| Crystal | Space group | System | measured | Theory | Result |
|---|---|---|---|---|---|
| TaZn7 | Fm-3m | +1.5% uniaxial strain along [111] | - | r2SCAN meta-GGA | lattice constant a 7.815 Å; density 8.888 g/cm³; mean distance to the nearest neighbour 2.746 Å; shortest distance from Ta to its first shell of neighbours 2.746 Å; longest distance from Ta to its first shell of neighbours 2.780 Å; mean transverse strain -0.377 % |
| Ba$_3$SrRh$_2$O$_9$ | P$\bar{3}$m1, No. 164 | 1.5 GPa | - | r2SCAN meta-GGA | lattice constant a 5.737 Å; lattice constant c 8.058 Å; density 6.141 g/cm³; mean distance to the nearest neighbour 2.131 Å; shortest distance from Ba to its first shell of neighbours 2.513 Å; longest distance from Ba to its first shell of neighbours 2.870 Å |
| CoNiAgSb$_4$ | C2/m, No. 12 | - | - | r2SCAN meta-GGA | lattice constant a 18.69 Å; lattice constant b 4.229 Å; lattice constant c 7.350 Å; density 8.215 g/cm³; mean distance to the nearest neighbour 2.641 Å; β of the conventional cell 97.31 ° |
| AgInS$_2$ | Amm2, No. 38 | - | AgInS2 (chalcopyrite, I-42d): density = 5 g/cm³ (low-temperature form) | r2SCAN meta-GGA | lattice constant a 8.303 Å; lattice constant b 8.224 Å; lattice constant c 11.62 Å; density 4.802 g/cm³; mean distance to the nearest neighbour 2.462 Å |
| Mo$_3$VS$_8$ | P$\bar{6}$m2, No. 187 | -1.5% biaxial strain parallel to (0001) | - | rev-vdW-DF2 | lattice constant a 3.119 Å; lattice constant c 24.55 Å; density 4.779 g/cm³; mean distance to the nearest neighbour 2.384 Å; shortest distance from S to its first shell of neighbours 2.339 Å; longest distance from S to its first shell of neighbours 2.399 Å |
| NbGe$_2$O$_6$ | P$\bar{3}$1m, No. 162 | - | - | r2SCAN meta-GGA | lattice constant a 4.873 Å; lattice constant c 4.452 Å; density 6.059 g/cm³; mean distance to the nearest neighbour 1.919 Å |
| SrTaH$_7$ | P2$_1$/m, No. 11 | - | - | HSE06 hybrid DFT | lattice constant a 3.767 Å; lattice constant b 6.899 Å; lattice constant c 6.894 Å; density 5.133 g/cm³; mean distance to the nearest neighbour 1.878 Å; β of the conventional cell 95.68 ° |
| CoNi$_3$ | P$\bar{6}$m2, No. 187 | - | - | r2SCAN meta-GGA | lattice constant a 2.460 Å; lattice constant c 8.072 Å; density 9.223 g/cm³; mean distance to the nearest neighbour 2.457 Å; shortest distance from Ni to its first shell of neighbours 2.456 Å; longest distance from Ni to its first shell of neighbours 2.479 Å |
| S | P2$_1$/c, No. 14 | +1% biaxial strain parallel to (010) | S (P21/c): a = 9.68, b = 7.641, c = 9.409 Å (163 K, X-ray structure analysis, on the paper's own axes); unstrained S (monoclinic, P21/c): density = 2 g/cm³ (298 K) | r²SCAN+D3(BJ) | lattice constant a 9.815 Å; lattice constant b 7.618 Å; lattice constant c 9.411 Å; density 2.169 g/cm³; mean distance to the nearest neighbour 2.002 Å; shortest distance from S to its first shell of neighbours 1.973 Å |
| CrPTe$_3$ | C2/m, No. 12 | +2% biaxial strain parallel to (001) | - | rev-vdW-DF2 | lattice constant a 7.000 Å; lattice constant b 11.96 Å; lattice constant c 6.963 Å; density 5.630 g/cm³; mean distance to the nearest neighbour 2.587 Å; shortest distance from Cr to its first shell of neighbours 2.724 Å |
| Re2AlGaSi2 | P4mm | - | - | HSE06 hybrid DFT | lattice constant a 3.168 Å; lattice constant c 8.016 Å; density 10.84 g/cm³; mean distance to the nearest neighbour 2.556 Å |
| Cu$_4$Sb$_4$Se$_3$STe$_4$ | Pm, No. 6 | -2% biaxial strain parallel to (001) | - | r²SCAN+D3(BJ) | lattice constant a 6.999 Å; lattice constant b 4.049 Å; lattice constant c 14.01 Å; density 6.451 g/cm³; mean distance to the nearest neighbour 2.648 Å; shortest distance from Te to its first shell of neighbours 2.581 Å |